First-principles data

Formula & Symmetry & System & experimental value & Method & Remark & Result \\
\hline
InAl2NP2 & Imm2 & - & - & HSE06 & - & calculated largest energy gap near the Fermi level 1.731 eV; calculated energy separation between the highest filled and lowest empty states 1.731 eV \\
W2SeTe3 & Cm & P incorporated on the Se sublattice (site 2 of 2), substituted fraction x = 1/4 & - & HSE06 & - & calculated largest energy gap near the Fermi level 0.509 eV; calculated energy separation between the highest filled and lowest empty states 0.000 eV \\
MnSb4Se7 & C2/m & neutral vacant Sb site (6-fold site), 36-atom host supercell & - & HSEsol & not the ground state & calculated largest energy gap near the Fermi level 0.923 eV; total magnetization of the cell 12 Bohr magnetons; highest spin magnetic moment among all atomic sites 4.437 Bohr magnetons \\
TiSnS4 & I-4 & Ga substituting for Ti, 1 in 5 & - & r2SCAN & - & calculated largest energy gap near the Fermi level 1.358 eV; calculated energy separation between the highest filled and lowest empty states 0.000 eV \\
Al8NP7 & P-4m2 & neutral vacant N site, 64-atom host supercell & - & HSE06 & - & calculated largest energy gap near the Fermi level 1.731 eV; calculated energy separation between the highest filled and lowest empty states 0.000 eV \\
Ga3AlAs4 & P-4m2 & Se incorporated on the As sublattice (next to 2 Al and 2 Ga), substituted fraction x = 1/16 & Ga0.75Al0.25As (alloy, F-43m): band gap 1.81 eV (film, 300 K, direct, reflectivity) & HSE06 & - & calculated largest energy gap near the Fermi level 1.444 eV; calculated energy separation between the highest filled and lowest empty states 0.000 eV \\
HgGa4As4Se & R3m & - & - & HLE17 & - & calculated largest energy gap near the Fermi level 0.253 eV; calculated energy separation between the highest filled and lowest empty states 0.253 eV \\
Mg2TeO5 & C2/c & - & - & HSE06 & - & calculated largest energy gap near the Fermi level 4.535 eV; calculated energy separation between the highest filled and lowest empty states 4.535 eV \\
Cs4ClI3 & Cmmm & - & - & DD-RSH-CAM & - & calculated largest energy gap near the Fermi level 6.651 eV; calculated energy separation between the highest filled and lowest empty states 6.651 eV \\
zinc orthosilicate phase II & - & Fe incorporated on the Zn sublattice, substituted fraction x = 1/12 & undoped Zn2SiO4 (willemite, R-3): band gap 5.4 eV & HSE06 & - & calculated largest energy gap near the Fermi level 2.296 eV; calculated energy separation between the highest filled and lowest empty states 2.296 eV; total magnetization of the cell 4 Bohr magnetons; highest spin magnetic moment among all atomic sites 3.496 Bohr magnetons \\
CuFeI4 & C2 & Co substituting for Fe, 1 in 6 & - & HSE06 & - & calculated largest energy gap near the Fermi level 1.074 eV; total magnetization of the cell 1 Bohr magnetons; highest spin magnetic moment among all atomic sites 3.814 Bohr magnetons \\
strontium scandate & Cmcm & - & - & DSH & - & calculated largest energy gap near the Fermi level 5.911 eV; calculated energy separation between the highest filled and lowest empty states 5.911 eV \\
cryolite-type sodium hexafluoroscandate & - & Ti incorporated on the Sc sublattice, substituted fraction x = 1/4 & - & HSEsol & - & calculated largest energy gap near the Fermi level 5.227 eV; calculated energy separation between the highest filled and lowest empty states 3.259 eV; total magnetization of the cell 1 Bohr magnetons; highest spin magnetic moment among all atomic sites 0.776 Bohr magnetons \\
rhombohedral BiAlO3 & R3c & Sb incorporated on the Bi sublattice, substituted fraction x = 1/8 & - & HSE06 & - & calculated largest energy gap near the Fermi level 3.856 eV; calculated energy separation between the highest filled and lowest empty states 3.856 eV \\
indium gallium zinc oxide & R3m & Se incorporated on the Ga sublattice, substituted fraction x = 1/4 & undoped InGaZnO4 (R-3m): band gap 3.5 eV (single crystal) & DD-r²SCANH & - & calculated largest energy gap near the Fermi level 2.546 eV; calculated energy separation between the highest filled and lowest empty states 2.546 eV; total magnetization of the cell 1 Bohr magnetons; highest spin magnetic moment among all atomic sites 0.456 Bohr magnetons \\
Mg2Zn4SSe5 & P3m1 & Al substituting for Zn (site 4 of 4), 25% Al & - & r²SCAN+D3(BJ) & doubtful: the cells may be in different spin or electronic states, so their differences needn't come from the stated change & calculated largest energy gap near the Fermi level 1.661 eV \\
wolframite indium orthoniobate & - & - & - & BLYP & - & calculated largest energy gap near the Fermi level 3.194 eV; calculated energy separation between the highest filled and lowest empty states 3.194 eV \\
hafnium titanate & Pnc2 & neutral vacant Hf site, 24-atom host supercell & HfTiO4 (orthorhombic, Pbcn): optical gap 3.42 eV (nanostructure, nanocrystalline sputtered film, allowed indirect transition, optical transmission) & HISS & doubtful & calculated largest energy gap near the Fermi level 2.109 eV \\
wurtzite zinc monoxide & P63mc & Sn incorporated on the Zn sublattice, substituted fraction x = 1/18 & undoped ZnO (hexagonal, P63mc): band gap 3.35 eV & LDA & - & calculated largest energy gap near the Fermi level 0.919 eV; calculated energy separation between the highest filled and lowest empty states 0.919 eV \\
gadolinium digermanate & P1 & neutral vacant Gd site (site 1 of 4), 44-atom host supercell & - & HISS & doubtful & calculated largest energy gap near the Fermi level 2.788 eV; calculated energy separation between the highest filled and lowest empty states 0.689 eV; total magnetization of the cell 48 Bohr magnetons; highest spin magnetic moment among all atomic sites 6.941 Bohr magnetons \\
ferroelectric lithium metaniobate & - & Ta incorporated on the Li sublattice, substituted fraction x = 1/14 & undoped LiNbO3 (R3c): band gap 4.09 eV (UV absorption edge) & HSE12s & doubtful: the run may have ended in a false, metastable or unconverged electronic or spin state & calculated largest energy gap near the Fermi level 4.154 eV; calculated energy separation between the highest filled and lowest empty states 0.000 eV; total magnetization of the cell 2 Bohr magnetons; highest spin magnetic moment among all atomic sites 0.358 Bohr magnetons \\
Zn4SSe3 & P3m1 & neutral Se vacancy (site 3 of 3), 32-atom cell & - & DD-RSH-CAM & - & calculated largest energy gap near the Fermi level 2.518 eV; calculated energy separation between the highest filled and lowest empty states 2.518 eV \\
ringwoodite (dimagnesium silicate) & - & Te incorporated on the Si sublattice, substituted fraction x = 1/8 & undoped Mg2SiO4 (forsterite, Pnma): band gap 7.8 eV & r²SCAN+D4 & - & calculated largest energy gap near the Fermi level 3.493 eV; calculated energy separation between the highest filled and lowest empty states 3.493 eV \\
Li2TaBiO6 & R3 & W incorporated on the Ta sublattice, substituted fraction x = 1/4 & - & LDA+U & - & calculated largest energy gap near the Fermi level 1.286 eV; calculated energy separation between the highest filled and lowest empty states 0.000 eV \\